rhombohedral yttrium scandium indium nitride (Y3Sc3InN7) [R3m], +0.75% biaxial strain in the (0001) plane
functional: DFT (PBEsol)
strain energy: 1.792 meV atom⁻¹
direction-averaged in-plane stress σip (positive for tension): 3.031 GPa

monoclinic KCuH2O2 [C2], at 5 GPa
functional: DFT (PBEsol)
remark: doubtful
smallest first-neighbour distance of hydrogen: 1.001 Å
maximum distance from H to its first-shell neighbors: 1.001 Å

monoclinic indium aluminum nitride (In2AlN3) [C2/m]
functional: r2SCAN+SOC
electron effective mass: 0.17 m0

trigonal tantalum tungsten molybdenum nitride (TaWMo2N4) [P3m1]
functional: PET-MAD-S 1.6 (machine-learned potential)
V/N: 12.2 Å^3/atom

Ga7P4As3 [R3m]
functional: DFT (r2SCAN)
remark: doubtful: it includes the strain energy of another functional's geometry
formation energy per atom: -0.48 eV/atom

Mn3Fe3Ni4 [P4/mmm], +1.2% uniaxial strain along [110]
functional: DFT (PBEsol)
remark: doubtful
net magnetization: 0.96 μB per atom

trigonal Sc2Ge2Se5 [P-3m1]
functional: rev-vdW-DF2
electron effective mass: 0.24 m0

orthorhombic lithium nickel gallium fluoride (Li2NiGaF7) [Ima2]
functional: DFT (r2SCAN)
net magnetization: 0.00 μB per atom

tetragonal magnesium zinc oxide (MgZn4O5) [I-4m2]
functional: SevenNet-0 (machine-learned potential)
formation energy per atom: -1.70 eV/atom

monoclinic In2SeS [Pm], Pm order with 50% unlike pairs
functional: PBE+D3(BJ)
V/N: 27.8 Å^3/atom

cubic perovskite SnHfO3
functional: MACE-MPA-0 (machine-learned potential)
longitudinal sound velocity vl (polycrystalline): 5.681 km s⁻¹
polycrystalline shear wave velocity: 2.973 km s⁻¹
θD from elastic constants: 408.8 K

hexagonal InB2N3 [P-6m2]
functional: PBE+D3(BJ)
density of states within about 0.4 eV of the Fermi energy: 0.316 states/eV per atom

tsumoite (BiTe), +1.2% biaxial strain in the (0001) plane
functional: PBE+D3(BJ)
strain energy: 1.916 meV atom⁻¹
direction-averaged in-plane stress σip (positive for tension): 0.753 GPa

hexagonal Sc2CO [P-6m2]
functional: DFT (PBE)
min. optical phonon freq. at Γ (imag. as negative): 238.3 cm⁻¹

In3GaAlAs5 [R3m]
functional: MACE-MPA-0+D3(BJ) (machine-learned potential)
incompressibility: 61 GPa

Cd2TeSe [Cm], +1.5% uniaxial strain along [010]
functional: vdW-DF-cx
calculated VBM–CBM gap: 0.57 eV

trigonal SnSiP2 [P3m1]
functional: PET-OMat-S (machine-learned potential)
min. optical phonon freq. at Γ (imag. as negative): 63.96 cm⁻¹

HfS2 [Pa-3]
functional: hybrid DFT (HSE06)
calculated Eg (direct): 1.452 eV

rock-salt ScN [Fm-3m], +1% uniaxial strain along [001]
functional: DFT (PBE)
V/N: 11.5 Å^3/atom
expt.: unstrained ScN (Fm-3m): volume = 10.94 Å³/atom (diffraction)

monoclinic SnGe3O8 [C2/m], +0.5% uniaxial strain along [001]
functional: HSE06@PBE
remark: doubtful: the cell may not be fully relaxed
calculated Eg (direct): 3.395 eV

bcc In
functional: DFT (PBEsol)
V/N: 25.8 Å^3/atom
expt.: In (I4/mmm): volume = 25.49 Å³/atom (diffraction)

Sn2GeSi3N8 [Pm], +0.75% shear strain between [010] and [100]
functional: HSE06@PBE
calculated VBM–CBM gap: 3.17 eV

Sn3Cd3SeS2Te3 [Cm], on the lattice of Sn3Ge3SeS2Te3
functional: rev-vdW-DF2
calculated VBM–CBM gap: 0.00 eV

trigonal Sb2PCl [P3m1], at 1.5 GPa
functional: DFT (PBEsol)
remark: doubtful
density of states within about 0.4 eV of the Fermi energy: 0.339 states/eV per atom

orthorhombic HfGe2SiO8 [Immm]
functional: HSE06@PBE
calculated Eg (direct): 3.770 eV

tetragonal barium titanium tin oxide (Ba2TiSnO6) [P4/mmm]
functional: WC
calculated Eg (direct): 2.938 eV

CsCl-type ScAl, +4.5% biaxial strain in the (111) plane
functional: PET-OMAD-S (machine-learned potential)
remark: without LO-TO splitting
highest Γ-point phonon frequency: 291 cm⁻¹

orthorhombic SnSi2O6 [C222]
functional: DFT (PBEsol)
theoretical density: 3.090 g/cm^3
avg. NN distance rNN: 1.651 Å
a: 5.207 Å
length of lattice vector b: 9.532 Å
unit-cell parameter c: 5.865 Å
avg. NN distance at the Sn site (4 neighbors): 1.932 Å

monoclinic scandium indium nitride (Sc7InN8) [P2/m], +1.5% biaxial strain in the (001) plane
functional: DFT (PBE)
harmonic mean of the directional hole effective masses: 0.431 m0
strain energy: 6.985 meV atom⁻¹
direction-averaged in-plane stress σip (positive for tension): 6.440 GPa

3R-WS2 [R3m], -1.5% biaxial strain in the (0001) plane
functional: PET-OMAD-S+D3(BJ) (machine-learned potential)
V/N: 16.1 Å^3/atom
expt.: unstrained WS2 (R3m): volume = 17.74 Å³/atom (diffraction)

trigonal Se [P3_121], -2% biaxial strain in the (0001) plane
functional: PET-MAD-S 1.6+D3(BJ) (machine-learned potential)
remark: doubtful: it relaxed to a cell whose proportions differ from the given one's by over 8%
strain energy: 1.248 meV atom⁻¹
direction-averaged in-plane stress σip (positive for tension): -0.380 GPa

monoclinic InBN2 [C2/m]
functional: DFT-LDA
remark: doubtful: the gap is so narrow that the bands may be inverted
harmonic mean of the directional hole effective masses: 1.321 m0